Crystal & Space group & Case & Theory & Remark & Result & experimental value \\
\hline
zinc-blende cadmium telluride & - & biaxial ε_∥ = -2%, (110) plane & DFT-PBEsol & - & strain energy 5.599 meV/atom; mean biaxial stress (tension positive) -1.309 GPa & - \\
rhombohedral IrLiSSe & R3m, rhombohedral & - & vdW-DF2 & - & CBM effective mass 0.34 m₀ & - \\
trigonal Fe₂O₆Sr & P3̄1m, trigonal & - & DFT-HSE06 & not the ground state; doubtful & CBM effective mass 2.54 m₀ & - \\
tetragonal Ca₂H₄Pd & I4/mmm, tetragonal & - & vdW-DF-cx & - & CBM effective mass 0.23 m₀ & - \\
monoclinic SSe₄Sr₆Te & C2/m, monoclinic & - & DFT-r2SCAN & - & average distance from the Sr site to its 6 nearest neighbors 3.157 Å & - \\
hexagonal AgCN (silver cyanide) & P6mm, hexagonal & - & evGW0@r2SCAN & - & calculated band-gap energy 2.93 eV & - \\
AgGaCl3Br & P1 & +2% uniaxial strain along [100], other dimensions held & HISS & without LO-TO splitting & highest-frequency Γ mode without LO–TO splitting 373 1/cm & - \\
cubic CaCdCu₄ & F4̄3m, cubic & - & PBEsol+D3(BJ) & - & enthalpy of formation -0.14 eV per atom & - \\
1T-hafnium diselenide & - & - & rVV10 & - & average lattice thermal conductivity at room temperature 5.824 W m⁻¹ K⁻¹; κ_lat ⊥ c at room temperature 7.842 W m⁻¹ K⁻¹; κ_l,avg (300 K, no isotope scattering) 5.867 W m⁻¹ K⁻¹ & - \\
rhombohedral In₇N₂P₅ & R3m, rhombohedral & - & DFT-PBEsol & - & C44 28.57 GPa; VRH Poisson's ratio 0.316; Vickers hardness (empirical model) 4.749 GPa; polycrystalline longitudinal sound velocity 4.730 km s⁻¹; polycrystalline transverse sound velocity 2.452 km s⁻¹; elastic-constant Debye temperature T_D 290.0 K & - \\
orthorhombic CGe₃PbSi₃ & Amm2, orthorhombic & - & DFT (LDA) & - & N(E) within ~0.2 eV of E_F 0.269 states/eV per atom & - \\
monoclinic Si₂O₃ (silicon sesquioxide) & P2₁/c, monoclinic & - & DFT-r2SCAN & - & average volume per atom 11.8 Å3/atom & - \\
tetragonal Hf₂MgRh & P4mm, tetragonal & 6 GPa & HISS & - & average volume per atom 18.2 Å3/atom & - \\
Mg2LaPt2 & I4/mmm & - & DFT-PBEsol & - & bulk modulus K 92 GPa & - \\
Mg2LaZnP3 & P63/mmc & - & DFT-HSE06 & - & bulk modulus K 68 GPa & - \\
Ta2Ti2Ru & I4/mmm & - & MACE-MPA-0 (machine-learned potential) & - & enthalpy of formation -0.22 eV per atom & - \\
tetragonal AgIr₃Ru₂ & P4/mmm, tetragonal & - & MS2 & - & N(E) within ~0.2 eV of E_F 0.815 states/eV per atom & - \\
rhombohedral Cr₂Se₃ (dichromium triselenide) & R3̄c, rhombohedral & - & DFT-HSE06 & - & average volume per atom 20.0 Å3/atom & Cr2Se3 (R-3): volume 19.49 Å³/atom (diffraction) \\
trigonal Ni₂P₂Zr & P3̄m1, trigonal & - & DFT-r2SCAN & - & enthalpy of formation -1.00 eV per atom & - \\
orthorhombic Rh₃Ru & Pmmm, orthorhombic & - & DFT-r2SCAN & - & enthalpy of formation 0.02 eV per atom & - \\
Zr2AuGa & P4/mmm & - & DFT-r2SCAN & - & ρ(300 K) 34.2 μΩ·cm & - \\
Au8Mn3Cu & C2/m & - & SevenNet-0 (machine-learned potential) & - & shear modulus (VRH average) 11.98 GPa; VRH Young's modulus 34.65 GPa; Γ-point frequency of the computational cell's topmost phonon branch 188.7 1/cm; VRH Poisson's ratio 0.446; polycrystalline longitudinal sound velocity 2.870 km s⁻¹; polycrystalline transverse sound velocity 0.893 km s⁻¹ & - \\
tetragonal Ag₂MgSe₄Sn & P4̄2m, tetragonal & - & DFT-PBEsol & - & N(E) within ~0.2 eV of E_F 0.095 states/eV per atom & - \\
MnP-type nickel monosilicide & Pnma, orthorhombic & +1.5% uniaxial deformation along [010] & DFT-r2SCAN & - & calculated band-gap energy 0.00 eV & unstrained NiSi (Pnma): band gap 0 eV (metallic, no gap) \\